First-principles data

- Bi2MnSe4 in #12: HSE06 hybrid DFT calculated E_g^dir 1.74 eV, calculated SOC-corrected band gap 1.01 eV
- BaCuTeF in #129: HSE06 hybrid DFT calculated E_g^dir 1.94 eV [measured: band gap 2.3 eV]
- ordered CaSe0.8S0.2 in #119: HSEsol calculated E_g^dir 3.52 eV, calculated SOC-corrected band gap 3.28 eV, crystal density 3.11 g/cc, E_compound − E_competing phases 300 meV/atom
- CuGa2O4 in I41/amd: r2SCAN+U calculated E_g^dir 1.68 eV, calculated SOC-corrected band gap 1.53 eV [measured: CuGa2O4 (amorphous): optical gap 3.59 eV (film, as-deposited by RF sputtering, not crystallized, Tauc plot)]
- HgIn2Ga2As4S in #160: HSE06 hybrid DFT calculated E_g^dir 0.42 eV
- K2CuP in #63: HSE06 hybrid DFT calculated E_g^dir 2.01 eV
- HfTe4 in #11: HSE06 hybrid DFT calculated E_g^dir 0.76 eV, calculated SOC-corrected band gap 0.49 eV, crystal density 6.17 g/cc, E_compound − E_competing phases 15 meV/atom
- KGe2V3O9 in #194: r2SCAN+U calculated E_g^dir 1.44 eV
- ordered Ba0.5Sr0.5O in #166: HSEsol calculated E_g^dir 3.85 eV, calculated SOC-corrected band gap 3.78 eV, crystal density 5.77 g/cc, E_compound − E_competing phases 22 meV/atom
- barite-type BaMnO4: HSE06 hybrid DFT calculated E_g^dir 1.85 eV
- MgHgTe2 in I-42d: HSE06 hybrid DFT calculated E_g^dir 1.56 eV
- AlTa2O6 in Cmmm: r2SCAN meta-GGA calculated E_g^dir 0.53 eV